{"formula": "Ti2CoGa8", "sg": "P4/mmm", "xc": "DFT (r2SCAN)", "cell volume per atom [Å^3/atom]": 15.1}
{"formula": "AlRbO2", "sg": "I-42d", "xc": "DFT (r2SCAN)", "cell volume per atom [Å^3/atom]": 15.5, "measured": "AlRbO2 (Fd-3m): volume = 15.47 Å³/atom (diffraction)"}
{"formula": "GaIr2CsSi", "sg": "I4mm", "xc": "DFT-PBE", "cell volume per atom [Å^3/atom]": 25.4}
{"formula": "YThN2", "sg": "I41/amd", "xc": "DFT (r2SCAN)", "cell volume per atom [Å^3/atom]": 16.1}
{"formula": "AuSrSi", "sg": "P213", "xc": "DFT (r2SCAN)", "cell volume per atom [Å^3/atom]": 24.4}
{"formula": "CrB-type SrSi", "xc": "DFT (r2SCAN)", "cell volume per atom [Å^3/atom]": 27.7, "measured": "volume = 27.64 Å³/atom (diffraction)"}
{"formula": "ScAlO3", "sg": "R3m", "xc": "DFT (r2SCAN)", "cell volume per atom [Å^3/atom]": 10.4, "measured": "ScAlO3 (Pnma): volume = 9.30 Å³/atom (293 K, diffraction)"}
{"formula": "VO5As", "sg": "P4/n", "xc": "r2SCAN+rVV10", "cell volume per atom [Å^3/atom]": 11.7, "measured": "VO5As (P21/c): volume = 11.92 Å³/atom (298 K, diffraction)"}
{"formula": "B3 MgSe", "xc": "r2SCAN+rVV10", "cell volume per atom [Å^3/atom]": 26.1}
{"formula": "Pd3CaH", "sg": "Pm-3m", "xc": "DFT (r2SCAN)", "cell volume per atom [Å^3/atom]": 14.1}
{"formula": "LiTe2O4Cl", "sg": "P4/mmm", "xc": "r2SCAN+rVV10", "cell volume per atom [Å^3/atom]": 14.0}
{"formula": "NiRaSi", "sg": "C2/m", "xc": "DFT (r2SCAN)", "cell volume per atom [Å^3/atom]": 26.7}
{"formula": "Zr4CuS8", "sg": "R-3m", "case": "spin-restricted", "xc": "DFT (r2SCAN)", "cell volume per atom [Å^3/atom]": 21.5}
{"formula": "BaIr4B4", "sg": "P42/n", "xc": "DFT-PBE", "cell volume per atom [Å^3/atom]": 13.6}
{"formula": "CeCs2B6O12", "sg": "R-3", "xc": "r2SCAN+rVV10", "cell volume per atom [Å^3/atom]": 13.9}
{"formula": "AlHfB4", "sg": "P6/mmm", "xc": "DFT (r2SCAN)", "cell volume per atom [Å^3/atom]": 9.2}